Calculated properties

Crystal, Symmetry, System, experimental value, Functional, Remark, Result
CsLaS2, R-3m, +3% biaxial strain in the (0001) plane, -, PBEsol, -, "strain energy 13.45 meV per atom; average in-plane normal stress (+ tensile, − compressive) 2.229 GPa"
ordered Na0.5Li0.5SbSe2, Pmm2, "+2% uniaxial strain along [001], other dimensions held", -, r2SCAN, doubtful, CBM effective mass 0.06 m_e
In3Pd5, Pbam, -0.5% biaxial strain in the (010) plane, -, PBE, -, "electronic DOS in a window of about ±0.4 eV centered on the Fermi energy 0.342 states/eV per atom; strain energy 0.482 meV per atom; average in-plane normal stress (+ tensile, − compressive) -0.979 GPa"
HgCd5S3Te3, P3m1, -, -, r2SCAN, -, computed band-gap energy 0.00 eV
ZrTi3O8, Cmmm, +4.5% shear strain between [100] and [010], -, r2SCAN+D3(BJ)-ATM, -, computed smallest direct gap 2.538 eV
CoSc6Te2, P-62m, -1% uniaxial strain along [0001], "unstrained CoSc6Te2 (P-62m): a = 7.718 Å (polycrystal, 295 K, powder X-ray diffraction)", PBEsol, -, unit-cell parameter a 7.672 Å; c-axis lattice parameter 3.659 Å; mass density 5.198 g cm⁻³; average distance from each atom to its closest neighbor 2.806 Å; distance from cobalt to the closest atom in its first coordination shell 2.573 Å; maximum first-shell bond length around cobalt 2.573 Å
AlInZnO4, Imma, -, -, HSE06@PBE, -, computed band-gap energy 3.53 eV
ordered Sn1.5Ge1.5N4, R3, "-2.4% biaxial strain in the (0001) plane, other dimensions held", -, PBEsol, -, "strain energy 13.36 meV per atom; average in-plane normal stress (+ tensile, − compressive) -6.522 GPa"
NbHf6C4N3, R3m, -1% biaxial strain in the (11-20) plane, -, vdW-DF-cx, -, electronic DOS in a window of about ±0.4 eV centered on the Fermi energy 0.210 states/eV per atom
VZr2HfO8, Amm2, -, -, PBEsol, -, formation energy -3.19 eV per atom
Li4PbSe2I2, P4/mmm, -, -, LAK, doubtful: it includes the strain energy of another functional's geometry, formation energy -1.17 eV per atom
ordered MnS0.5Se0.5, P3m1, -, -, PET-OMat-S (machine-learned potential), not the ground state, atomic volume 24.3 Å3/atom